Simulation summary

TiVMo2N2 (titanium vanadium molybdenum nitride) (Imm2) by PBEsol -> computed band gap 0.00 eV
V-Ru compound V3Ru (Immm) by PBEsol -> volume 12.9 Å3/atom
PbCdCu2S2Se2 (C2), [010]–[100] shear strain: +2.4% by LDA -> density of states within about 0.2 eV of the Fermi energy 0.275 states/eV per atom
W3Mo (Fm-3m) by PBEsol -> ⟨vF⟩ 5.606 10⁵ m/s, direction-averaged Drude plasma frequency 7.554 eV, directionally averaged resistivity–mean free path product 7.994 10⁻¹⁶ Ω m²
ReRh2 (Cmcm), at 5 GPa by r2SCAN -> volume 13.7 Å3/atom
Sr2LuWO6 (C2/m) by optB88-vdW -> computed band gap 0.00 eV
fcc platinum, [001] axis strained uniaxially by +1% by MEAM (force field) -> energy relative to the unstrained structure 0.701 meV/atom, applied uniaxial stress (σ > 0 for tension) 1.514 GPa
Al2BNP2 (Cm), on the lattice of Ga2BNP2 by vdW-DF2 -> computed minimum direct band gap 1.159 eV
Cd4SbAsI2 (I-4) by HSE06 -> computed band gap 1.40 eV
cubic Ba2BiTaO6 (Fm-3m) by HSE06 -> computed minimum direct band gap 3.707 eV; vs lab value: Ba2BiTaO6 (R-3): band gap = 3.2 eV (film, 40 nm, optical absorption)
ordered Cd0.75Zn0.25Te (P3m1) by PBEsol -> volume 32.6 Å3/atom
BaLu2O4 (barium lutetium oxide) (Cmcm) by HSE06 -> ΔEf -3.35 eV atom⁻¹
theta-alumina (C2/m), +2% biaxial strain parallel to (001), zero out-of-plane strain by rigid-ion Morse (force field) -> energy relative to the unstrained structure 10.27 meV/atom, average of the two in-plane principal stresses (tension taken as positive) 8.920 GPa
ordered Ga0.5Al0.5N (R-3m) by PET-OMat-S (machine-learned potential) -> volume 9.1 Å3/atom
Sc4AsSb2Bi (P2/m) by PET-MAD-S 1.6 (machine-learned potential) -> ΔEf -1.15 eV atom⁻¹
Hg6Se4TeS (Cm) by PET-OMat-S (machine-learned potential) -> ΔEf -0.17 eV atom⁻¹
Y-Ir-In compound Y2Ir2In (Immm), biaxially strained by -3% in the (100) plane by MS-PBEl -> density of states within about 0.2 eV of the Fermi energy 0.682 states/eV per atom, energy relative to the unstrained structure 20.74 meV/atom, average of the two in-plane principal stresses (tension taken as positive) -5.357 GPa
BaGa2O4 (P21) by HSE06 -> S-wave velocity of the polycrystalline material 2.674 km s⁻¹, θD^el 353.8 K
Pt3In4 (R-3m) by HSE06 (remark: doubtful: it includes the strain energy of another functional's geometry) -> ΔEf -0.60 eV atom⁻¹
ZnCd3Te3S (Pmm2), [001] axis strained uniaxially by +1% by Stillinger-Weber (force field) -> energy relative to the unstrained structure 0.443 meV/atom, applied uniaxial stress (σ > 0 for tension) 0.475 GPa
BaHfS3 (R-3c) by r2SCAN+D3(BJ)-ATM -> ΔEf -2.23 eV atom⁻¹
Zr-In-Al compound Zr3In3Al2 (P-62m), with the lattice vectors of Ti3In3Al2 by r2SCAN -> density of states within about 0.2 eV of the Fermi energy 0.575 states/eV per atom
Sc2AlN3 (scandium aluminum nitride) (Pmmn) by PET-OMAD-S (machine-learned potential) -> K0 216 GPa
ordered In0.25Al0.75Sb (I-42m), biaxially strained by -1% in the (100) plane by DD-r2SCANH -> computed band gap 1.64 eV